| Compound | Symmetry | Case | measured | Method | Remark | Result |
|---|---|---|---|---|---|---|
| LiInF3 | P-1 | (010) surface, 9.5 Å film | - | HSE06 hybrid DFT | - | computed bandgap energy 0.00 eV |
| hcp Ni | P6_3/mmc | - | Ni (Fm-3m): ordered moment 0.62 μB (for Ni, neutron scattering) | mBEEF | - | average DOS within approximately ±0.4 eV of the Fermi level 1.078 states/eV per atom; spin polarization near E_F -71.83 %; largest single-site spin moment (m_max) 0.722 μB |
| rhombohedral B2PSb | R3m | (11-20) surface, 8.6 Å film | - | HSE06 hybrid DFT | - | electron affinity χ 4.45 eV |
| orthorhombic N3NbZr3 | Cmcm | (001) surface, 9.2 Å film | - | WC | - | average DOS within approximately ±0.2 eV of the Fermi level 0.552 states/eV per atom |
| La2ZnTiO6 | P21/c | Se substituting for O (site 3 of 3), 1 in 24 | - | HSE06 hybrid DFT | - | lattice parameter along the a axis 5.616 Å; lattice parameter b 5.816 Å; unit-cell parameter c 9.784 Å; average distance from the dopant site to its 2 nearest neighbors 2.372 Å; lattice volume change on a per-atom basis 5.226 % |
| monoclinic CdHg2S3 | C2 | V_Hg× center, 24-atom cell | - | r²SCAN+D3(BJ) | - | computed largest gap near E_F 1.500 eV; computed energy gap between occupied and unoccupied states 1.500 eV |
| trigonal PtSe2TaTe2 | P-3m1 | V_Se× center, 24-atom cell, from the pure elements | - | rVV10 | - | formation energy E_f 1.75 eV |
| hexagonal Ga3Mg3Pd2Rh | P-62m | Cu_Mg center, 1 in 9 | - | r2SCAN meta-GGA | - | substitutional energy 0.93 eV |
| fcc H2Np | - | (111) surface, 14.8 Å film | - | PBEsol+SOC | not the ground state | work function 3.30 eV |
| tetragonal AuPdSn | I4mm | - | - | HSE06 hybrid DFT | doubtful: it includes the strain energy of another functional's geometry | formation energy per atom -0.37 eV per atom |
| fcc Pd | - | Li_Pd center, 1 in 27 | - | DFT (PBEsol) | - | average DOS within approximately ±0.4 eV of the Fermi level 1.572 states/eV per atom |
| hexagonal Al5Ba3 | P6_3/mmc | V_Al× center (10-fold site), 32-atom cell, Al-rich | - | r²SCAN+D3(BJ) | - | formation energy E_f 1.73 eV |
| cubic Co7Ge6Ti4 | Im-3m | - | - | MS1 | doubtful: the average over energy may be far from the value at the Fermi level itself, and can even change the other way | average DOS within approximately ±0.4 eV of the Fermi level 0.776 states/eV per atom |
| monoclinic HfPt7 | C2/m | - | - | HSE03 | - | average DOS within approximately ±0.4 eV of the Fermi level 0.639 states/eV per atom |
| Nb2AsP | P1 | Ti substituting for Nb (site 1 of 4), 1 in 12 | - | r2SCAN meta-GGA | doubtful | substitutional energy -0.01 eV |
| monoclinic As2NaPtRb | C2/c | V_Na× center, 30-atom cell, from the pure elements | - | HSE06 hybrid DFT | doubtful: it includes the strain energy of another functional's geometry | formation energy E_f 1.60 eV |
| trigonal CdI2 | P-3m1 | sheet, 1 layer | - | r²SCAN+D3(BJ) | - | electron affinity χ 3.72 eV |
| tetragonal Co4Fe5 | I4/mmm | (110) surface, 11.9 Å film | - | PET-OMat-S (machine-learned potential) | - | surface energy per unit area 2.36 J/m² |
| rhombohedral S4TaW | R3m | Ta_W× center, 24-atom cell | - | r²SCAN+D3(BJ) | - | average DOS within approximately ±0.4 eV of the Fermi level 0.430 states/eV per atom |
| L12 AlFe3 | Pm-3m | Pd_Fe center, 16.7% Pd | - | r2SCAN meta-GGA | - | average DOS within approximately ±0.4 eV of the Fermi level 0.533 states/eV per atom; spin polarization near E_F -47.45 %; total magnetic moment per cell 12.53 μB; largest single-site spin moment (m_max) 2.693 μB |
| Co2Sn3 | P63/mmc | - | - | HISS | - | computed bandgap energy 0.00 eV |
| monoclinic CoGe4Ni7 | Pm | Cu_Ni center (site 2 of 7), 1 in 14 | - | r2SCAN meta-GGA | - | lattice parameter along the a axis 5.110 Å; lattice parameter b 3.776 Å; unit-cell parameter c 7.201 Å; average distance from the dopant site to its 13 nearest neighbors 2.600 Å; lattice volume change on a per-atom basis 0.656 % |
| tetragonal Ge2Se8SiSn | P-4 | - | - | HSE06 hybrid DFT | - | computed largest gap near E_F 2.682 eV; computed energy gap between occupied and unoccupied states 2.682 eV |
| rhombohedral Cl12CoSc7 | R-3 | Ca_Sc center (next to 5 Cl and 1 Co), 1 in 14 | - | r2SCAN meta-GGA | - | computed energy gap between occupied and unoccupied states 0.131 eV |
| tetragonal H4Na2Pd | I4/mmm | O_i× center, 28-atom cell | - | evGW0@r²SCAN | - | computed largest gap near E_F 4.343 eV; computed energy gap between occupied and unoccupied states 4.343 eV |
| tetragonal GeSi4 | I4_1/amd | (001) surface, 13.7 Å film, hydrogen-capped | - | r2SCAN meta-GGA | - | valence band maximum below the vacuum level 4.97 eV |
| La3Cr2N6 | I4/mmm | - | - | r2SCAN meta-GGA | - | average DOS within approximately ±0.4 eV of the Fermi level 0.455 states/eV per atom; spin polarization near E_F 83.86 % |
| cubic AgMgY2 | Fm-3m | Cu_Ag center, 1 in 8 | - | r2SCAN meta-GGA | - | substitutional energy 0.42 eV |
| LiNbO3-type MgO3Ti | R3c | Bi_Ti center, 1 in 8 | undoped MgO3Ti (geikielite, R-3): band gap 3.7 eV | HSE06 hybrid DFT | - | computed largest gap near E_F 1.726 eV; computed energy gap between occupied and unoccupied states 0.985 eV; total magnetic moment per cell 1 μB; largest single-site spin moment (m_max) 0.193 μB |
| La2Y2O | P4/mmm | neutral Y-on-La antisite, 30-atom cell | - | r2SCAN meta-GGA | - | average DOS within approximately ±0.4 eV of the Fermi level 0.962 states/eV per atom |
| Co4NiCu2 | R3m | (11-20) surface, 4.9 Å film | - | WC | doubtful | spin polarization near E_F -65.85 % |
| monoclinic CuMnSrTe3 | P2_1/m | (001) surface, 9.0 Å film | - | r²SCAN+rVV10 | doubtful: it includes the strain energy of another functional's geometry | surface energy per unit area 0.41 J/m² |